calcium manganite (CaMnO3) (No. 148) was studied in r2SCAN+U with the gap of HSE06, with independent particles, where its extinction coefficient k of the film at 193 nm equals 1.01 and its film n at 193 nm equals 2.27. Within r2SCAN, with independent particles, FeB-type titanium monoboride (gap: HSE06) is found to have a layer thickness d (OD = 3, λ = 193 nm) of 50 nm, a film n at 193 nm of 1.62 and an extinction coefficient k of the film at 193 nm of 2.14. Cs2Mg3Te4 (Ibam) was studied in r2SCANh, where its calculated smallest direct gap equals 3.61 eV, its calculated electronic band gap Eg with SOC included equals 3.46 eV, its volumetric mass density equals 4.08 g/cc and its formation energy ΔEcp relative to the most competing phases equals -46 meV/atom. Within r2SCAN+U, NiFeO(PO4) (No. 62) is found to have an average volume per atom of 10.8 Å³/atom. In experiments on it, the volume is 10.75 Å³/atom (diffraction). ordered GaSe0.5S0.5 (No. 164) was studied in r2SCAN+rVV10 (remark: without LO-TO splitting), where its highest phonon wavenumber at q = 0 (without LO–TO splitting) equals 343 1/cm. As measured, GaSe0.5S0.5 (alloy, layered hexagonal, P63/mmc) has a highest zone-centre phonon of 340 cm⁻¹ (Raman spectroscopy). KCu2NbSe4 (No. 40) (temperature: 300, mass of: K, mass: 132.9) was studied in Boltzmann equation in PET-MAD, on a structure that the potential relaxed and DFT didn't, with K's mass set to 132.9, where its average lattice thermal conductivity at room temperature from the Boltzmann transport equation (machine-learned potential, mass of one element changed) equals 0.34 W/(m·K), its lattice thermal conductivity along the most conductive direction at room temperature from the Boltzmann transport equation (machine-learned potential, atomic mass of one element changed) equals 0.59 W/(m·K), its Boltzmann-transport lattice thermal conductivity κl along the poorest-conducting direction at room temperature from a machine-learned force field after mass substitution on one element equals 0.16 W/(m·K), its κ_lat anisotropy (max/min) at room temperature from the phonon BTE using an ML potential, with mass substitution on one element equals 3.78, its mean lattice thermal conductivity κl at room temperature from Boltzmann transport using an ML potential, with all elements monoisotopic and one assigned a different mass equals 0.35 W/(m·K) and its mean relative phonon linewidth at room temperature (BTE, machine-learning potential, one element's mass changed) equals 6.01 %. Co3B (I-4) was studied in r2SCAN meta-GGA, where its shear modulus μ equals 105 GPa and its Young modulus equals 275 GPa. Experimentally, Co3B (amorphous) has a Young's modulus of 176.5 GPa (293 K). sulvanite-type copper tantalum selenide was studied in HSE06 hybrid DFT, where its calculated smallest direct gap equals 3.03 eV.